high-pressure rhombohedral KClO3 by HSE06 → calculated smallest direct band-gap energy E_g,dir 6.75 eV [experimental value: KClO3 (P21/m): band gap 8.0 eV (reflection and photoemission yield spectra)]
wurtzite MgTe by r²SCAN+rVV10 → hydrostatic charge constant (d_h) 0.1 pC/N, lowest principal piezoelectric d coefficient (E ∥ polar axis) -3.6 pC/N, maximum shear piezoelectric coefficient 10.7 pC/N, maximum thickness-shear electromechanical coupling coefficient k² 2.7 %
Ir5Zn2GaB2 (P4/mbm, No. 127) by a learned potential, quasi-harmonic to first order, on a structure that the potential relaxed and DFT didn't → linear thermal expansion coefficient α_c at 300 K calculated with a machine learning interatomic potential 7.1 ×10⁻⁶ K⁻¹
KSrF3 (R3c, No. 161) by r²SCAN → ε_s 5.9